[r²SCAN] Zn2CdRbCsO4 (space group Cm): static permittivity = 12.6
[r²SCAN] SnGe2O6 (space group P-31m): static permittivity = 12.2
[r²SCAN] NbLi3O4 (space group I-42m): static permittivity = 6.3; vs observed: NbLi3O4 (I-43m): static permittivity 15.8 (polycrystal, microwave dielectric measurement)
[GGA-PBEsol] Cs4SiCN4 (space group C2/m) (remark: doubtful): static permittivity = 11.3
[r²SCAN] TaLiO2 (space group P63/mmc): static permittivity = 14.0
[r²SCAN] K3Na2Br5 (space group C2/m): static permittivity = 6.0
[GGA-PBEsol] PbSn3O6 (space group R3): static permittivity = 10.9
[r²SCAN] PbMg4Te2Se3 (space group Cm): static permittivity = 8.6
[GGA-PBEsol] VTaZnO6 (space group P1), biaxially strained by +1% in the (001) plane: static permittivity = 12.7
[r²SCAN] CuLa2LiO2Se2 (space group P-4m2): static permittivity = 17.9
[r²SCAN] Zn3MgTe4 (space group P-43m), biaxially strained by -3% in the (110) plane: static permittivity = 9.5
[r²SCAN] Mg2Cd3S3Se2 (space group R3m): static permittivity = 8.2